DFT results

r²SCAN+rVV10 run on Ba3In2S5Cl2 (Amm2, no. 38) finished: cell volume per atom = 28.3 Å³ per atom
r²SCAN run on YPtGe3 (Cmmm, no. 65) finished: cell volume per atom = 19.7 Å³ per atom
r²SCAN+rVV10 run on Mn3NiN (P4/nmm, no. 129) finished: cell volume per atom = 11.3 Å³ per atom; vs lab value: Mn3NiN (Pm-3m): volume 11.74 Å³/atom (diffraction)
r²SCAN run on LiScBe2Si2 (P-3m1, no. 164) finished: cell volume per atom = 13.4 Å³ per atom
r²SCAN run on Li2SrPbO4 (I-42m) finished: cell volume per atom = 13.2 Å³ per atom
r²SCANh run on SnO2 (P-31m, no. 162) finished: cell volume per atom = 11.7 Å³ per atom; vs lab value: SnO2 (P42/mnm): volume 11.92 Å³/atom (diffraction)
GGA-PBE run on Cs2HfSe3 (C2/m, no. 12) finished: cell volume per atom = 43.3 Å³ per atom
r²SCAN run on LiNbO2 (P63/mmc), no spin finished: cell volume per atom = 9.5 Å³ per atom; vs lab value: LiNbO2 (P63/mmc): volume 9.66 Å³/atom (diffraction)
r²SCAN run on MgMnSe2 (Pnnm, no. 58) finished: cell volume per atom = 20.3 Å³ per atom
HSE run on SrSn(PO4)2 (C2/c, no. 15) finished: cell volume per atom = 13.5 Å³ per atom; vs lab value: volume 13.23 Å³/atom (293 K, diffraction)
r²SCAN run on Li3CuO3 (P42/mnm, no. 136) finished: cell volume per atom = 9.8 Å³ per atom
r²SCAN+U run on Na3Fe7O12 (C2/m, no. 12) finished: cell volume per atom = 10.9 Å³ per atom
r²SCAN+U run on CsCoFeO4 (R3) finished: cell volume per atom = 19.7 Å³ per atom
r²SCAN+D4 run on VBr4F (Fmm2, no. 42) finished: cell volume per atom = 31.5 Å³ per atom
r²SCAN run on Li3CrMnP2 (Pmm2, no. 25) finished: cell volume per atom = 14.4 Å³ per atom
rev-vdW-DF2 run on HfBeC (P63/mmc, no. 194) finished: cell volume per atom = 10.0 Å³ per atom